First-principles data

When HgBe3S3Se (R3m) is calculated with DFT-r2SCAN, the volume is 18 Å³ per atom.
We ran PET-OMAD-S (machine-learned potential) on ZnNbF6 (P312) (biaxial ε_∥ = +2.4%, (0001) plane) and found that its volume is 13 Å³ per atom.
When MgTiPd2 (Immm) is calculated with DFT-HSE06, the volume is 16 Å³ per atom.
We ran PET-OMAD-S (machine-learned potential) on SrMgPt2Si2 (P-3m1) and found that its volume is 19 Å³ per atom.
We ran rSCAN on In3AlP2Sb2 (Pmm2) and found that its volume is 29 Å³ per atom.
We ran SOGGA on Cu5Si (R32) and found that its volume is 11 Å³ per atom.
We ran DFT-PBEsol on CaF2 (Fm-3m) and found that its volume is 13 Å³ per atom. Measurements on it find a volume of 13.59 Å³/atom (298 K, diffraction).
We ran DFT-PBEsol on InAl2B2N5 (Imm2) (-1.5% uniaxial strain parallel to [001]) and found that its volume is 9 Å³ per atom.
When CdSiN2 (I-42d) (at 8 GPa) is calculated with PET-OMAD-S+D3(BJ) (machine-learned potential), the volume is 11 Å³ per atom.
We ran vdW-DF3-opt1 on SrAl2O4 (Pnma) (under 2.5 GPa) and found that its volume is 10 Å³ per atom. In experiments on SrAl2O4 (P21) at ambient pressure, the volume is 13.71 Å³/atom (diffraction).
When BaO (P63/mmc) is calculated with DFT-PBEsol, the volume is 24 Å³ per atom.
When zinc-blende CdS (F-43m) (+2% uniaxial strain along [001]) is calculated with PET-OMAD-S (machine-learned potential), the volume is 25 Å³ per atom. In the lab, unstrained CdS (F-43m) shows a volume of 24.81 Å³/atom (diffraction).